Calculated properties

Formula & Symmetry & Case & Theory & Result & experiment \\
\hline
AlMo$_2$ & P$\bar{3}$m1 & - & DFT (r2SCAN) & formation energy per atom -0.2 eV atom⁻¹ & - \\
orthorhombic MnNiGe & Pnma & - & PBEsol+DMFT & maximum long-time d-shell magnetic moment in the paramagnetic phase 3.138 Bohr magnetons; max. d-shell μ$_{inst}$ 3.380 Bohr magnetons & - \\
Eu2Se3S & Imm2 & - & DFT (r2SCAN) & computed energy band gap 0.0 eV & - \\
Cu$_8$Ge(100) surface & I4/mmm & 7.6 Å slab & DFT (PBEsol) & density of electronic states g(E) within roughly 0.2 eV on either side of the Fermi level 0.358 states/eV per atom & - \\
hexagonal close-packed Ni & - & - & WC & density of electronic states g(E) within roughly 0.4 eV on either side of the Fermi level 1.648 states/eV per atom; spin polarization near the Fermi level -70.37 %; largest atomic spin magnetic moment 0.609 Bohr magnetons & Ni (Fm-3m): ordered moment 0.62 μB (for Ni, neutron scattering) \\
TiCu6Al6 & C2/m & neutral Ti-on-Cu antisite (site 2 of 2), 26-atom cell & DFT (r2SCAN) & density of electronic states g(E) within roughly 0.4 eV on either side of the Fermi level 0.380 states/eV per atom & - \\
Ir4Zn5 & - & (110) film, about 11 Å thick ({100} on the underlying cubic axes), with Cd for the outermost Zn & DFT (PBEsol) & computed energy band gap 0.0 eV & - \\
CoFe$_4$Si & - & (101)-cut slab, ca. 11 Å thick, in the ordered crystal's own setting, outermost Fe sites occupied by Mn & AM05 & net spin moment 1.8 Bohr magnetons per atom & - \\